Calculated properties

[DFT-PBEsol] VTaO4 (space group Cmmm, #65): unit-cell edge length a = 6.549 angstrom, b-axis length = 6.654 angstrom, c-axis lattice parameter = 2.995 angstrom, mass per unit volume = 7.529 g/cm3, avg. NN distance rNN = 1.985 angstrom, minimum interatomic distance = 1.978 angstrom
[DFT-r2SCAN] Al2GaInSb4 (space group P222, #16), substitutional Ti impurity at the Al site (6-fold site), 1 out of 8: unit-cell edge length a = 3.183 angstrom, b-axis length = 7.835 angstrom, c-axis lattice parameter = 7.943 angstrom, mean dopant–neighbour distance over the 6 closest atoms = 2.896 angstrom, relative change in volume per atom = 0.801 %
[DFT-PBEsol] NiIrCo2Si4 (space group Pm, #6): unit-cell edge length a = 5.321 angstrom, b-axis length = 3.070 angstrom, c-axis lattice parameter = 5.951 angstrom, mass per unit volume = 8.220 g/cm3, avg. NN distance rNN = 2.282 angstrom, average distance between Ir and its 10 nearest neighbours = 2.565 angstrom
[DFT-PBE] Ga2PSb (space group P-4m2), Sn substituting for Sb, 25% Sn: unit-cell edge length a = 4.078 angstrom, c-axis lattice parameter = 6.045 angstrom, mean dopant–neighbour distance over the 4 closest atoms = 2.620 angstrom, relative change in volume per atom = -0.148 %
[r2SCAN+D3(BJ)] BiSb5Te9 (space group Cm, #8): unit-cell edge length a = 20.85 angstrom, b-axis length = 4.296 angstrom, c-axis lattice parameter = 14.35 angstrom, mass per unit volume = 6.569 g/cm3, avg. NN distance rNN = 3.029 angstrom, cell angle beta (conventional cell) = 129.4 °
[DFT-PBE] PdPtGeSi (space group Pmn2_1, #31): unit-cell edge length a = 3.597 angstrom, b-axis length = 5.801 angstrom, c-axis lattice parameter = 6.137 angstrom, mass per unit volume = 10.43 g/cm3, avg. NN distance rNN = 2.472 angstrom, minimum interatomic distance = 2.437 angstrom
[DFT-PBEsol] t-ZrO2, substitutional Nb impurity at the Zr site, -0.5% equibiaxial strain parallel to (001), Nb doping level 25%: unit-cell edge length a = 3.569 angstrom, c-axis lattice parameter = 5.150 angstrom, mean dopant–neighbour distance over the 4 closest atoms = 1.992 angstrom, relative change in volume per atom = -0.718 %
[DFT-PBEsol] Al2InScN4 (space group P2/m, #10): unit-cell edge length a = 5.247 angstrom, b-axis length = 3.058 angstrom, c-axis lattice parameter = 5.321 angstrom
[DFT-PBEsol] BiSbSeTe2 (space group P1, #1): unit-cell edge length a = 4.245 angstrom, b-axis length = 7.329 angstrom, c-axis lattice parameter = 10.20 angstrom
[DFT-PBE] MoTaN2 (space group P-3m1, #164), substitutional vanadium impurity at the Mo site (site 1 of 2), 1 out of 8: unit-cell edge length a = 5.781 angstrom, c-axis lattice parameter = 5.756 angstrom, mean dopant–neighbour distance over the 6 closest atoms = 2.164 angstrom, relative change in volume per atom = -0.686 %
[DFT-PBEsol] ZnYPO (space group R-3m, #166): unit-cell edge length a = 3.848 angstrom, c-axis lattice parameter = 29.99 angstrom, mass per unit volume = 5.213 g/cm3, avg. NN distance rNN = 2.295 angstrom, minimum interatomic distance = 2.237 angstrom; vs expt.: a = 3.883 Å
[DFT-r2SCAN] ordered Ge0.125Si0.875 (space group P3m1, #156): unit-cell edge length a = 3.853 angstrom, c-axis lattice parameter = 12.66 angstrom
[DFT (LDA)] MnTe (space group P6_3/mmc, #194), substitutional I impurity at the Te site, 1 out of 16: unit-cell edge length a = 4.047 angstrom, c-axis lattice parameter = 5.235 angstrom, mean dopant–neighbour distance over the 6 closest atoms = 2.807 angstrom, relative change in volume per atom = 1.259 %
[DFT-r2SCAN] SiGe (space group R-3m), C substituting for Ge, 1 in 14: unit-cell edge length a = 3.869 angstrom, c-axis lattice parameter = 18.93 angstrom, mean dopant–neighbour distance over the 4 closest atoms = 2.042 angstrom, relative change in volume per atom = -4.399 %
[DFT-r2SCAN] AgCu2Sn (space group P-6m2), In substituting for Sn, 1 in 8: unit-cell edge length a = 4.114 angstrom, c-axis lattice parameter = 4.855 angstrom, mean dopant–neighbour distance over the 6 closest atoms = 2.701 angstrom, relative change in volume per atom = 0.171 %
[DFT-PBE] CuAuLi (space group Imma, #74), substitutional Al impurity at the Li site, 8.33% Al doping: unit-cell edge length a = 4.903 angstrom, b-axis length = 5.544 angstrom, c-axis lattice parameter = 7.217 angstrom, mean dopant–neighbour distance over the 16 closest atoms = 3.071 angstrom, relative change in volume per atom = -0.276 %
[DFT-PBE] 4H-Ge (space group P6_3/mmc, #194): unit-cell edge length a = 4.065 angstrom, c-axis lattice parameter = 13.33 angstrom, mass per unit volume = 5.058 g/cm3, avg. NN distance rNN = 2.488 angstrom, minimum interatomic distance excluding H atoms = 2.484 angstrom; vs expt.: a = 3.99, c = 13.107 Å (4-layer polytype, powder X-ray diffraction refinement); Ge (diamond, Fd-3m): density 5.36 g/cm³ (293 K)
[DFT-r2SCAN] In4PAs2Sb (space group P3m1, #156), substitutional Se impurity at the P site, 1 out of 4: unit-cell edge length a = 4.400 angstrom, c-axis lattice parameter = 14.29 angstrom, mean dopant–neighbour distance over the 4 closest atoms = 2.798 angstrom, relative change in volume per atom = 1.750 %
[DFT-PBEsol] ZnMn (space group Pm-3m, #221): unit-cell edge length a = 2.939 angstrom, mass per unit volume = 7.868 g/cm3, avg. NN distance rNN = 2.545 angstrom, minimum interatomic distance = 2.545 angstrom; vs expt.: a = 3.07 Å (diffraction)
[rev-vdW-DF2] BiSnSbTe4 (space group R3m, #160): unit-cell edge length a = 4.407 angstrom, c-axis lattice parameter = 41.68 angstrom, mass per unit volume = 6.822 g/cm3, avg. NN distance rNN = 3.102 angstrom, mean layer spacing = 13.89 angstrom
[DFT-PBE] CdMgSSe (space group P3m1): unit-cell edge length a = 4.227 angstrom, c-axis lattice parameter = 6.831 angstrom
[DFT-PBEsol] WN (space group P6_3mc, #186), substitutional Ti impurity at the W site, 5.56% Ti doping: unit-cell edge length a = 2.909 angstrom, c-axis lattice parameter = 6.343 angstrom, mean dopant–neighbour distance over the 4 closest atoms = 2.018 angstrom, relative change in volume per atom = 0.215 %
[DFT (LDA)] PbAu2Ca2 (space group P4/mbm, #127): unit-cell edge length a = 7.829 angstrom, c-axis lattice parameter = 3.768 angstrom; vs expt.: a = 8.038, c = 3.825 Å (293 K, diffraction)
[DFT-PBE] Ga6As5Bi (space group Cm, #8), substitutional Zn impurity at the Ga site (site 2 of 6), 1 out of 18: unit-cell edge length a = 13.84 angstrom, b-axis length = 4.095 angstrom, c-axis lattice parameter = 11.88 angstrom, mean dopant–neighbour distance over the 4 closest atoms = 2.477 angstrom, relative change in volume per atom = -0.433 %